formula	space group	system	functional	remark	result	experimental value
zirconium oxide	No. 60	-	MACE-MPA-0 (machine-learned potential)	-	lowest q = 0 optical phonon frequency ν_opt (minus sign if imaginary) 118.0 cm^-1	-
Pt3Cd3Ga2	No. 25	-	DFT (PBE)	-	electronic density of states near the Fermi level (within about 0.2 eV) 0.324 states/eV per atom	-
Ga3Al2N2As3	No. 160	-	MACE-MPA-0 (machine-learned potential)	-	B_0 85 GPa	-
iron palladium	No. 166	(10-10) in-plane biaxial strain of -3%	PET-OMat-S (machine-learned potential)	-	E_strain 22.01 meV atom⁻¹; mean in-plane normal stress in the tension-positive convention -8.867 GPa	-
copper(II) oxide	No. 131	-	DFT (PBE)	without LO-TO splitting	top zone-centre optical mode 517 cm^-1	CuO (monoclinic (tenorite), C2/c): highest zone-centre phonon = 625 cm⁻¹ (powder, 300 K, Raman spectroscopy)
TiFeO3	No. 161	-	DFT (PBEsol)	-	enthalpy of formation -2.3 eV atom⁻¹	TiFeO3 (R-3): formation enthalpy = -1207.1 kJ/mol (298 K)
ordered W0.5Mo0.5SSe	No. 187	+1.5% strain along the [1-100] axis, no transverse cell relaxation	r2SCAN+D3(BJ)-ATM	-	calculated direct gap E_g,dir 1.050 eV	W0.5Mo0.5SSe (alloy, P63/mmc): optical gap = 1.74 eV (nanostructure, UV-Vis absorbance)
Cd7Ge	No. 123	-	MACE-MPA-0 (machine-learned potential)	-	enthalpy of formation 0.1 eV atom⁻¹	-
zirconium diselenide	No. 164	P = 3 GPa	GFN1-xTB (tight binding)	doubtful: it relaxed to a cell whose proportions differ from the given one's by over 8%	B_0 57 GPa	-
PtCoNi2Si4	Pm	-0.8% uniaxial strain along [010]	GFN1-xTB (tight binding)	doubtful: it relaxed to a cell whose proportions differ from the given one's by over 8%	E_strain 0.161 meV atom⁻¹; uniaxial stress (tension positive) -0.642 GPa	-
pyrochlore lanthanum zirconate	-	under uniaxial strain of +1% in the [111] direction	DFT (PBEsol)	doubtful	orientationally averaged effective hole mass (harmonic average) 0.803 m₀	-
beta-strontium disilicide	No. 141	under uniaxial strain of +1.2% in the [001] direction	MS2	-	electronic density of states near the Fermi level (within about 0.2 eV) 0.281 states/eV per atom	-
HfGeSi2O8	I-4m2	+1.6% biaxial strain in the (001) plane, other dimensions held	DFT (PBE)	-	mean nearest-neighbour (NN) spacing 1.725 Å; shortest bond length from O to its first coordination sphere 1.641 Å; maximum first-shell bond length around oxygen 1.661 Å	-
ordered In0.5Ga0.5As	No. 156	(0001) in-plane biaxial strain of -1.5%	PET-OMat-S (machine-learned potential)	-	volume 26 A^3/atom	-
CuSn4As3	No. 187	-	PET-OMAD-S (machine-learned potential)	without LO-TO splitting	top zone-centre optical mode 230 cm^-1	-
ordered InP0.5As0.5	No. 160	(0001) in-plane biaxial strain of +2.4%	PW91	doubtful: it includes the strain energy of another functional's geometry	E_strain 13.11 meV atom⁻¹	-